Calculated properties

crystal	symmetry	case	theory	remark	result	measured
Ti₂GaN MAX phase	-	-	vdW-DF-cx	-	formation energy from the elements -1.35 eV/atom	-
Eu₃In₂P₄	Pnnm	-	r2SCAN+D4	-	formation energy from the elements -1.05 eV/atom	-
lithiophilite (lithium manganese phosphate)	-	-	PBE+U	in its own antiferromagnetic order	magnetic moment 0.00 μB/atom	-
uranium diboride (UB₂)	P6/mmm	-	PET-OMATPES (a learned potential that was trained on r2SCAN), at its own relaxed structure and not DFT's	-	formation energy from the elements -0.60 eV/atom	formation enthalpy -161.5 kJ/mol (298 K)
cobalt triphosphide (CoP₃)	Im3̄	-	BEEF-vdW	-	c33 300 GPa; c44 110 GPa; c66 110 GPa	-
Ca2N	R-3m	-	r2SCAN+D4, Reuss's bound, as under hydrostatic pressure	-	bulk modulus 35 GPa	bulk modulus 48.9 GPa (powder, synchrotron XRD in a diamond anvil cell without pressure medium)
AlB2-type vanadium diboride	-	-	r2SCAN-L	-	a-axis length 2.987 Å; lattice parameter c 3.029 Å	a = 3, c = 3.06 Å (C32)
thorium(IV) nitride (Th₃N₄)	R3̄m	-	PET-MAD (a learned potential that was trained on r2SCAN), at its own relaxed structure and not DFT's	-	volume 16.6 Å³ per atom	volume 16.96 Å³/atom (diffraction)
TlTaS₃	Pnma	-	PBE+D3	-	formation energy from the elements -0.83 eV/atom	-
zinc-blende aluminum arsenide	F4̄3m	r2SCAN-optimized structure	r2SCAN with independent particles and G0W0's gap, at long wavelengths	-	RI 2.77; birefringence Δn 0.000	refractive index 3.2 (sphalerite, at 540 nm)
SrFe2As2	I4/mmm	-	revPBE+D3	-	spin moment per Fe atom 1.70 Bohr magnetons	ordered moment 1.01 μB (for Fe, in the slightly orthorhombic phase below 205 K, at 1.5 K, by neutron diffraction, on a powder)
gold(III) chloride (AuCl₃)	P2₁/c	-	GGA-PBEsol	-	a-axis length 6.508 Å; b-axis length 11.126 Å; lattice parameter c 6.778 Å; ∠(a, c) 116.01 °	a = 6.57, b = 11.04, c = 6.44 Å (X-ray cell quoted from Acta Cryst. 11, on the paper's own axes)
europium diselenide (EuSe₂)	I4/mcm	-	PBE0	-	calculated lowest direct bandgap 2.40 eV	-
ilmenite-type nickel titanate	-	lattice parameters and atomic positions from r2SCAN+D3	HSE	on the structure from r²SCAN+D3, of the electrons alone, at long wavelengths	RI 2.28; birefringence Δn 0.153	-
tetragonal CsAuBr₃ perovskite	-	-	r2SCAN+rVV10	-	a-axis length 7.677 Å; lattice parameter c 11.260 Å	a = 7.787 Å (tetragonal distorted perovskite, single crystal, 298 K, single-crystal X-ray diffraction)
hübnerite (manganese tungstate)	-	-	GGA-PBEsol	-	spin moment per Mn atom 3.84 Bohr magnetons	ordered moment 4.42 μB (for Mn)
ordered In₀.₅Al₀.₅P	I4̄2d	r2SCAN-optimized structure	TASK	-	calculated lowest direct bandgap 2.65 eV	In0.5Al0.5P (zincblende random alloy, F-43m): smallest direct gap 2.6 eV (film, low-temperature optical absorption)
Ba3NiTa2O9	P-3m1	-	r2SCAN+D3, with HSE06's ε∞	-	static εr 24.2	static permittivity 23 (perovskite, ceramic, microwave frequency)
AlSb	F-43m	-	r2SCAN+rVV10	-	electronic dielectric constant 10.1	electronic permittivity 9.88 (zincblende, 300 K)
Sr3Ga3TaSi2O14	P321	-	GGA-PBEsol	-	static εr 15.6	static permittivity 11.8 (langasite type, single crystal, along a, 298 K)
Tl2Hg3Te4	C2/c	-	OFR2	-	volume 32.0 Å³ per atom	volume 31.42 Å³/atom (293 K, diffraction)
2H-WSe2	P63/mmc	-	PBE+D3	-	a-axis length 3.279 Å; lattice parameter c 12.786 Å	a = 3.28, c = 12.98 Å (hexagonal)
hcp ruthenium	-	-	LDA	-	vL 7.22 km s⁻¹; speed of sound (shear) 4.19 km s⁻¹; Debye temperature (ΘD) 587 K	longitudinal speed of sound 6530 m/s, transverse speed of sound 3740 m/s (hcp), Debye temperature 600 K (hexagonal)
barium azide (Ba(N₃)₂)	P2₁/m	-	PBE+D3	-	calculated lowest direct bandgap 3.83 eV	-